DFT results

LaNiGeN in P4/nmm / PET-OMat-S (machine-learned potential) / bulk modulus: 123 GPa
MnRh2S4 in Fd-3m / vdW-DF2 / me*: 0.42 mₑ
Ag2Au6InSb in C2 / HSE06 / enthalpy of formation: -0.06 eV per atom
ordered Zn0.5Cd0.5Te in P-4m2, -1.5% axial strain in the [110] direction / r²SCAN-L / me*: 0.10 mₑ
ordered Zr0.5Ti0.5FeIrGa in P-4m2 / MACE-MPA-0 (machine-learned potential) (remark: without LO-TO splitting) / highest Γ-point phonon frequency: 224 cm⁻¹
U2Pt2Sn in P4/mbm / PBEsol+SOC / magnetic moment per atom: 0.55 μB per atom
MgNbFe2 in Fm-3m / HSE06 / cell volume per atom: 16.1 A^3/atom
SrCuSF in P4/nmm / HSE06 / calculated bandgap energy: 3.07 eV; vs experiment: band gap 3.1 eV